Hg2SSe (Cm) / Stillinger-Weber (force field) / polycrystalline shear modulus in the Voigt-Reuss-Hill approximation: 21.29 GPa / VRH Young's modulus: 57.05 GPa / Poisson's ratio (Voigt–Reuss–Hill average): 0.340 / polycrystalline P-wave velocity: 3.312 km s⁻¹ / transverse sound velocity v$_{t}$ of the polycrystalline aggregate: 1.631 km s⁻¹ / Debye characteristic temperature from elastic data: 182.7 K
Sc$_{4}$AlN$_{5}$ (R$\bar{3}$m, #166) / MACE-MPA-0+D3(BJ) (machine-learned potential) / polycrystalline shear modulus in the Voigt-Reuss-Hill approximation: 162.9 GPa / VRH Young's modulus: 393.5 GPa / elastic tensor component C$_{11}$: 450.7 GPa / elastic tensor component C$_{12}$: 125.2 GPa / elastic tensor component C$_{13}$: 96.75 GPa / elastic tensor component C$_{33}$: 479.0 GPa
InSe (Pnnm), on the lattice of InS / PBEsol / polycrystalline shear modulus in the Voigt-Reuss-Hill approximation: 21.07 GPa / VRH Young's modulus: 56.85 GPa / ω$_{max}$(Γ) of the simulation cell: 245.7 cm-1 / polycrystalline P-wave velocity: 3.610 km s⁻¹
NiCuAl (P3m1, #156) / PET-OMat-S (machine-learned potential) / polycrystalline shear modulus in the Voigt-Reuss-Hill approximation: 52.02 GPa / VRH Young's modulus: 138.1 GPa / elastic tensor component C$_{11}$: 199.9 GPa / elastic tensor component C$_{12}$: 98.10 GPa / elastic tensor component C$_{13}$: 84.05 GPa / elastic tensor component C$_{33}$: 279.2 GPa
NaSbSe2 (R-3m) / SevenNet-l3i5+D3(BJ) (machine-learned potential) / polycrystalline shear modulus in the Voigt-Reuss-Hill approximation: 20.07 GPa / VRH Young's modulus: 51.79 GPa / elastic tensor component C$_{11}$: 73.99 GPa / elastic tensor component C$_{12}$: 28.06 GPa / elastic tensor component C$_{13}$: 28.22 GPa / elastic tensor component C$_{33}$: 56.28 GPa
Ga$_{2}$AlP$_{3}$ (I$\bar{4}$m2, #119) / GFN1-xTB (tight binding) / polycrystalline shear modulus in the Voigt-Reuss-Hill approximation: 38.57 GPa / VRH Young's modulus: 97.60 GPa / elastic tensor component C$_{11}$: 127.5 GPa / elastic tensor component C$_{12}$: 28.93 GPa / elastic tensor component C$_{13}$: 51.73 GPa / elastic tensor component C$_{33}$: 103.9 GPa
CdI2-type hafnium disulphide / optB88-vdW / polycrystalline shear modulus in the Voigt-Reuss-Hill approximation: 28.74 GPa / VRH Young's modulus: 70.31 GPa / elastic tensor component C$_{11}$: 146.6 GPa / elastic tensor component C$_{12}$: 29.07 GPa / elastic tensor component C$_{13}$: 11.29 GPa
TaVS5 (P2/m) / PET-MAD-S 1.6 (machine-learned potential) / polycrystalline shear modulus in the Voigt-Reuss-Hill approximation: 23.28 GPa / VRH Young's modulus: 61.23 GPa
MoSSe (P$\bar{3}$m1, #164) / r2SCAN+rVV10 / polycrystalline shear modulus in the Voigt-Reuss-Hill approximation: 29.54 GPa / VRH Young's modulus: 74.35 GPa / elastic tensor component C$_{11}$: 203.4 GPa / elastic tensor component C$_{12}$: 54.35 GPa / elastic tensor component C$_{13}$: 14.43 GPa
SbFeO$_{3}$ (R3m, #160) / PET-OMat-S (machine-learned potential) / polycrystalline shear modulus in the Voigt-Reuss-Hill approximation: 22.21 GPa / VRH Young's modulus: 60.69 GPa / elastic tensor component C$_{11}$: 172.6 GPa / elastic tensor component C$_{12}$: 82.17 GPa / elastic tensor component C$_{13}$: 21.82 GPa / elastic tensor component C$_{33}$: 117.1 GPa
NaLaZr$_{2}$O$_{6}$ (Pmm2, #25) / SevenNet-0 (machine-learned potential) / polycrystalline shear modulus in the Voigt-Reuss-Hill approximation: 49.21 GPa / VRH Young's modulus: 130.5 GPa
B2 AuZn (Pm$\bar{3}$m, #221) / MACE-MPA-0 (machine-learned potential) / polycrystalline shear modulus in the Voigt-Reuss-Hill approximation: 14.92 GPa / VRH Young's modulus: 42.98 GPa / elastic tensor component C$_{11}$: 122.0 GPa / elastic tensor component C$_{12}$: 118.2 GPa / elastic tensor component C$_{44}$: 41.15 GPa / Poisson's ratio (Voigt–Reuss–Hill average): 0.440 [experiment: C11 147.4 GPa (single crystal, experiment), C12 133.9 GPa (single crystal, experiment), C44 54.52 GPa (single crystal, ultrasonic pulse echo)]
IrCoSi$_{2}$ (P2$_{1}$, #4) / MACE-MPA-0 (machine-learned potential) / polycrystalline shear modulus in the Voigt-Reuss-Hill approximation: 109.0 GPa / VRH Young's modulus: 287.9 GPa
InAlPBi (Pmm2, #25) / revPBE+D3(BJ) (remark: doubtful) / polycrystalline shear modulus in the Voigt-Reuss-Hill approximation: 14.58 GPa / VRH Young's modulus: 40.18 GPa / Poisson's ratio (Voigt–Reuss–Hill average): 0.378 / polycrystalline P-wave velocity: 3.615 km s⁻¹ / transverse sound velocity v$_{t}$ of the polycrystalline aggregate: 1.602 km s⁻¹ / Debye characteristic temperature from elastic data: 177.5 K
rhombohedral bismuth / LDA / polycrystalline shear modulus in the Voigt-Reuss-Hill approximation: 15.79 GPa / VRH Young's modulus: 42.19 GPa / elastic tensor component C$_{11}$: 85.21 GPa / elastic tensor component C$_{12}$: 33.22 GPa / elastic tensor component C$_{13}$: 29.41 GPa / elastic tensor component C$_{33}$: 47.88 GPa [experiment: shear modulus 12.411 GPa (rhombohedral), Young's modulus 32 GPa (in tension), C11 63.7 GPa (single crystal, 295 K), C12 24.4 GPa (single crystal, ultrasonic pulse echo), C13 24.7 GPa (single crystal, ultrasonic pulse echo), C33 37 GPa (trigonal, single crystal, 298 K)]
rock-salt lead(II) selenide / WC / polycrystalline shear modulus in the Voigt-Reuss-Hill approximation: 30.36 GPa / VRH Young's modulus: 76.86 GPa / elastic tensor component C$_{11}$: 140.3 GPa / elastic tensor component C$_{12}$: 11.97 GPa / elastic tensor component C$_{44}$: 17.43 GPa [experiment: shear modulus 25.3 GPa (rock salt, ultrasonic sound velocity), Young's modulus 65.2 GPa (300 K, from measured sound speeds, ultrasonic pulse-echo), C11 117.8 GPa (cubic, single crystal, 298 K), C12 19.8 GPa (rock salt, 195.8 K), C44 16 GPa (cubic)]